Simulation summary

A 2D form of WSSe (-2.4% biaxial strain in its plane) was studied in PET-OMAD-S (machine-learned potential) (remark: without LO-TO splitting), where its highest zone-center phonon frequency equals 424 cm-1.

Within PET-MAD-S 1.6 (machine-learned potential), SiGe₇ (Amm2) (remark: without LO-TO splitting) is found to have a highest zone-center phonon frequency of 378 cm-1.

Within CHGNet 0.3.0 (machine-learned potential), CdSeO₄ (Cmcm) (remark: without LO-TO splitting) is found to have a highest zone-center phonon frequency of 794 cm-1.

Within PBE, Hf₃ZrSe₈ (P-42m) (remark: without LO-TO splitting) is found to have a highest zone-center phonon frequency of 227 cm-1.

Within PBEsol, NaCsGeF₆ (F-43m) (on the lattice of NaTlGeF6) (remark: without LO-TO splitting) is found to have a highest zone-center phonon frequency of 593 cm-1.

L10 TiGa (+2.4% biaxial strain in the (001) plane) was studied in r2SCAN (remark: without LO-TO splitting), where its highest zone-center phonon frequency equals 270 cm-1.

La₂CrFeO₆ (Fm-3m) was studied in PET-OMat-S (machine-learned potential) (remark: not the ground state; without LO-TO splitting), where its highest zone-center phonon frequency equals 634 cm-1.

Within PET-MAD-S 1.6 (machine-learned potential), Pb6C5Ge (R3) (remark: without LO-TO splitting) is found to have a highest zone-center phonon frequency of 479 cm-1.

B2 LiHg (+1.5% uniaxial strain along [110]) was studied in PET-OMat-S (machine-learned potential) (remark: without LO-TO splitting), where its highest zone-center phonon frequency equals 248 cm-1.

Pb₂Zn₂SeTe₃ (R3m) was studied in PET-OMAD-S (machine-learned potential) (remark: without LO-TO splitting), where its highest zone-center phonon frequency equals 191 cm-1.

HfTiSiGe (Pm) was studied in SevenNet-0 (machine-learned potential) (remark: without LO-TO splitting), where its highest zone-center phonon frequency equals 339 cm-1.

rocksalt TiC (+1% biaxial strain in the (111) plane) was studied in PET-OMat-S (machine-learned potential) (remark: without LO-TO splitting), where its highest zone-center phonon frequency equals 454 cm-1.

Within r2SCAN, SrRu₂As₂ (I4/mmm) (-3% uniaxial strain along [100]) (remark: without LO-TO splitting) is found to have a highest zone-center phonon frequency of 290 cm-1.

AuScGa₂ (Fm-3m) was studied in PET-MAD-S 1.6 (machine-learned potential) (remark: without LO-TO splitting), where its highest zone-center phonon frequency equals 212 cm-1.

CuAl₃ (P4/mmm) was studied in r2SCAN (remark: without LO-TO splitting), where its highest zone-center phonon frequency equals 304 cm-1.

A-type La₂O₃ (+3% uniaxial strain along [11-20]) was studied in PBEsol (remark: without LO-TO splitting), where its highest zone-center phonon frequency equals 440 cm-1. In experiments on unstrained La2O3 (P-3m1), the highest zone-centre phonon is 408 cm⁻¹ (single crystal, Raman spectroscopy).

RbKCl₂ (P4/mmm) (+1.5% uniaxial strain along [100]) was studied in PBE (remark: without LO-TO splitting), where its highest zone-center phonon frequency equals 135 cm-1.

Within PET-OMat-S (machine-learned potential), RuNi3Si8 (Cmmm) (remark: without LO-TO splitting) is found to have a highest zone-center phonon frequency of 402 cm-1.

Within MACE-MPA-0 (machine-learned potential), In2TiMoO6 (P4/mmm) (remark: without LO-TO splitting) is found to have a highest zone-center phonon frequency of 492 cm-1.

Pd2Ni5 (Immm) was studied in MACE-MPA-0 (machine-learned potential) (remark: without LO-TO splitting), where its highest zone-center phonon frequency equals 235 cm-1.

Within PET-OMat-S (machine-learned potential), GeInSbSe₄ (I-4m2) (remark: without LO-TO splitting) is found to have a highest zone-center phonon frequency of 183 cm-1.

Within r2SCAN, α′-Ag₃In (remark: without LO-TO splitting) is found to have a highest zone-center phonon frequency of 149 cm-1.

Sn₂HfZrO₆ (P4/mmm) was studied in MACE-MPA-0 (machine-learned potential) (remark: without LO-TO splitting), where its highest zone-center phonon frequency equals 745 cm-1.

Within PBEsol, Zr₄CoIr₃Sb₄ (P-43m) (on the lattice of Ti4CoIr3Sb4) (remark: without LO-TO splitting) is found to have a highest zone-center phonon frequency of 283 cm-1.

Within PBE+D3(BJ), TlGaSeTe (P-6m2) (remark: without LO-TO splitting) is found to have a highest zone-center phonon frequency of 273 cm-1.

Within PBE, CaMgHfGe₂ (Cmmm) (remark: doubtful; without LO-TO splitting) is found to have a highest zone-center phonon frequency of 539 cm-1.

Within GFN1-xTB (tight binding), B₃InN₂As₂ (P3m1) (remark: without LO-TO splitting) is found to have a highest zone-center phonon frequency of 870 cm-1.

Al₂AsSb (R3m) (-1.5% biaxial strain in the (0001) plane) was studied in PET-OMat-S (machine-learned potential) (remark: without LO-TO splitting), where its highest zone-center phonon frequency equals 352 cm-1.

Within PBEsol, half-Heusler LuPtBi (F-43m) (remark: without LO-TO splitting) is found to have a highest zone-center phonon frequency of 128 cm-1.

Li2CuBi (Fm-3m) (at 12 GPa) was studied in PBEsol (remark: without LO-TO splitting), where its highest zone-center phonon frequency equals 416 cm-1.

Within LDA, AgRu₃ (Pm-3m) (remark: doubtful; without LO-TO splitting) is found to have a highest zone-center phonon frequency of 232 cm-1.

RbPb₂PBr₂ (P-6m2) was studied in r2SCAN (remark: without LO-TO splitting), where its highest zone-center phonon frequency equals 219 cm-1.